Simulation summary

Within PBEsol, a (11$\bar{2}$0)-oriented InGaAlP$_3$ surface [P3m1, No. 156] (7.9 Å slab) is found to have a conduction band minimum below the vacuum level of 4.19 eV.

a (0001)-oriented α-quartz germanium dioxide surface (5.7 Å slab) was studied in PBE0@PBE, where its conduction band minimum below the vacuum level equals 5.27 eV.

The (110) surface of zinc-blende CdS [F-43m] (8.4 Å film) was studied in PBE, where its conduction band minimum below the vacuum level equals 4.35 eV. Measurements on CdS (P63mc) find an electron affinity of 4.8 eV (single crystal, photoemission).

Within LDA, a (110)-oriented germanium-I surface (10.1 Å slab, dangling bonds saturated with H) is found to have a conduction band minimum below the vacuum level of 3.81 eV.